Simulation summary

Calculations on ordered Rb0.5Na0.5SnSb (P3m1) with r2SCAN+rVV10 yield a V/N of 34.6 Å^3/atom. Calculations on BaCeAs2 (Fd-3m) (temperature: 600, bands: hse06, carriers: holes, doping: 19) with strained cells' stresses (r2SCAN+rVV10) yield a P-wave modulus (AMSET input) of 101 GPa. With HSE06, we obtain for SiC (P3m1) a formation energy from the elements of -0.21 eV atom⁻¹. As measured, SiC (phase not stated) has a formation enthalpy of -65.3 kJ/mol (298 K, marked uncertain). With linear response in PBEsol, we obtain for La4As3 (I-43d) a λ of 0.77. With r²SCAN, we obtain for Y2Ti3O9 (P212121) an εs of 46.0. With Boltzmann equation in the hybrid HSE06, we obtain for Ni2(SeO3)F2 (Pnma) (temperature: 300) a HSE06-BTE average phonon linewidth normalized by frequency at 300 K of 1.68 % and a ratio of coherences' conductivity κC to total lattice thermal conductivity at 300 K (Boltzmann equation, HSE06) of 6.74 %. Calculations on CdP2 (I4122) with r²SCAN yield a V/N of 22.4 Å^3/atom. Experiment gives CdP2 (Pna21) a volume of 23.07 Å³/atom (diffraction). With r2SCANh, of the electrons alone, at long wavelengths, we obtain for La2InN3 (C2/c) a birefringence Δn of 0.201 and a refr. index of 2.698.